[LDA] orthorhombic WGeSi (space group Cmmm): volume per atom = 13.9 Å^3/atom
[PBEsol] tetragonal ZnBeS2 (space group P-4m2): volume per atom = 16.6 Å^3/atom
[PET-MAD-S 1.6 (machine-learned potential)] hexagonal LuLaO3 (space group P-6m2): volume per atom = 19.8 Å^3/atom
[r2SCAN-L] hexagonal CaLaSi4 (space group P6/mmm): volume per atom = 20.8 Å^3/atom
[r2SCAN] InAl3BN5 (space group R3m): volume per atom = 10.5 Å^3/atom
[PET-MAD-S 1.6 (machine-learned potential)] KNa2BiBr6 (space group R3): volume per atom = 33.8 Å^3/atom
[HSE06] KLa2NbO6 (space group C2/m), -1.5% biaxial strain in the (010) plane: volume per atom = 15.4 Å^3/atom
[PBEsol+U] tetragonal Cu2SrBaS2F2 (space group P4mm): volume per atom = 17.6 Å^3/atom
[PBEsol] orthorhombic InBaSi2Ge (space group Imm2): volume per atom = 23.5 Å^3/atom
[rev-vdW-DF2] tetragonal NiZr3 (space group P4/mmm): volume per atom = 19.3 Å^3/atom
[r2SCAN] Zr2Si (space group I4/mcm): volume per atom = 19.4 Å^3/atom; vs measured: volume = 19.29 Å³/atom (diffraction)
[r2SCAN] monoclinic Na2KSbSeS3 (space group Cm): volume per atom = 26.9 Å^3/atom
[HSE06] hexagonal LuFrO2 (space group P63/mmc): volume per atom = 18.4 Å^3/atom
[optPBE-vdW] GaAlAs2 (space group P3m1), +1.5% biaxial strain in the (0001) plane: volume per atom = 24.5 Å^3/atom
[PET-OMat-S (machine-learned potential)] wurtzite ZnTe (space group P63mc), +1.2% isotropic strain within the (0001) plane: volume per atom = 30.1 Å^3/atom; vs measured: unstrained ZnTe (P63mc): volume = 27.59 Å³/atom (diffraction)
[PBEsol] tetragonal AlB4N5 (space group I-4m2), under uniaxial strain of +2% in the [110] direction: volume per atom = 6.8 Å^3/atom